Formula; Space group; System; experimental value; Functional; Calculated Eg [eV]
ordered In₀.₅Ga₀.₅Se₀.₅Te₀.₅; -; freestanding sheet; -; HSEsol; 2.43
defect chalcopyrite HgGa₂S₄; -; -; band gap = 2.84 eV (300 K, same data interpreted as direct gap, unpolarized, optical measurements); HSE06@PBE; 2.68
ordered Ta₀.₅Nb₀.₅WMo; Aem2; 2 + 2 superlattice; -; LDA; 0.00
CaCl2; -; sheet; -; PBEsol+D3(BJ); 5.73
Mn₃Fe₃SnGe; P-6m2; 1 + 1 superlattice; -; LDA; 0.00
anatase HfO₂; I4₁/amd; -; HfO2 (monoclinic, P21/c): band gap = 5.7 eV; HSE06@PBE; 6.29
LaYNi₂C₄; Pmm2; 2 + 2 superlattice; -; PBEsol; 0.00
LaYCl₆; P-6; -; -; HSE06; 5.47
ordered Al₀.₅Ga₀.₅P₀.₅As₀.₅; Pmm2; 3 + 3 superlattice; -; HSE06@PBE; 1.84
ordered PbHf₀.₅Ti₀.₅N₂; Pmc2₁; 2 + 2 superlattice; -; PBEsol0; 3.34
PbSiSn2; R3m; -; -; TPSS; 0.00
Al₂AsPS₄Se₄; P2; 1 + 1 superlattice; -; HSE06; 2.25
Bi₂Se₂Te; -; freestanding sheet, two layers, parallel, Se over Se; -; PBE+D3(BJ); 0.90
ZnSiN₂; P3m1; -; -; GW (G0W0 from PBE); 1.96
HgZnSiSe₄; I-4; -; -; r2SCAN+rVV10; 1.48
WS₂; -; freestanding sheet, two layers, parallel, S over S; -; HSE06@PBE; 2.21
NbO₂F; P4/mmm; -; NbO2F (alloy, Pm-3m): band gap = 3.29 eV (UV-vis diffuse reflectance); B3LYP; 2.67
ordered CuAl₀.₅In₀.₅O₂; P3m1; 1 + 1 superlattice; -; HSE06; 0.00
MoTe₂; -; freestanding sheet, two layers, parallel, Te over a hollow; -; LDA; 0.95
MoWB8; Pmmm; 1 + 1 superlattice; -; PBEsol; 0.00
PtSSe; -; sheet; -; LDA (VWN); 1.46
TaS₂; -; freestanding sheet, two layers, parallel, S over a deeper S; -; r2SCAN+rVV10; 0.00
HfZrGeSiS2; Pmm2; 1 + 1 superlattice; -; PW91; 0.00
MnFeW₂Si₄; Pmc2₁; 2 + 2 superlattice; -; r2SCAN+rVV10; 0.00